When chalcopyrite zinc tin phosphide (I-42d, no. 122) ((001) biaxial strain, ε = -1%) is calculated with hybrid DFT (HSE06), the calculated direct band gap is 1.737 eV, the 50th-percentile optical transition energy is 5.077 eV, the E(ε) − E(0) is 1.721 meV atom⁻¹ and the mean in-plane normal stress in the tension-positive convention is -1.177 GPa. In the lab, unstrained ZnSnP2 (chalcopyrite, I-42d) shows a band gap of 1.6 eV.
We ran DD-RSH-CAM on trigonal Al1 Ge1 P1 S1 (P3m1, no. 156) (lattice fixed to that of AlPSiS) and found that its calculated direct band gap is 2.879 eV.
We ran SCAN on Ag2HfBr5I (I4mm) and found that its calculated direct band gap is 1.971 eV.
We ran r²SCAN0 on trigonal Al2 B1 In3 P6 (P3m1, no. 156) and found that its calculated direct band gap is 1.403 eV.
When orthorhombic B3 Ga1 N4 (Imm2, no. 44) (at p = 4 GPa) is calculated with HSE06@PBE, the calculated direct band gap is 3.493 eV.
When ZnInGaSe2Te2 (C2) is calculated with DFT (r2SCAN), the calculated direct band gap is 1.357 eV.
When Bi2SnO5 (Cmc21) is calculated with hybrid DFT (HSE06), the calculated direct band gap is 3.217 eV and the 50th-percentile optical transition energy is 7.824 eV.
We ran GW (G0W0 from PBE) on trigonal Al1 As1 Ga1 P1 (P3m1, no. 156) (+3% biaxial strain in (0001), no Poisson relaxation) and found that its calculated direct band gap is 1.293 eV.
When delafossite CuAlO2 (R-3m) is calculated with r²SCAN0, the calculated direct band gap is 4.989 eV.
We ran sX-LDA on hexagonal In1 K1 P1 Rb1 (P63mc, no. 186) (lattice fixed to that of RbKNaP) and found that its calculated direct band gap is 0.604 eV.
We ran hybrid DFT (HSE06) on rhombohedral bismuth ferrite and found that its calculated direct band gap is 3.207 eV and its maximum site-projected spin moment is 4.110 Bohr magnetons. In the lab, it shows an ordered moment of 4.11 μB (rhombohedrally distorted perovskite, single crystal, for Fe).
We ran HSE06+D3 on hexagonal antimony pentachloride (P63/mmc, no. 194) and found that its calculated direct band gap is 3.177 eV.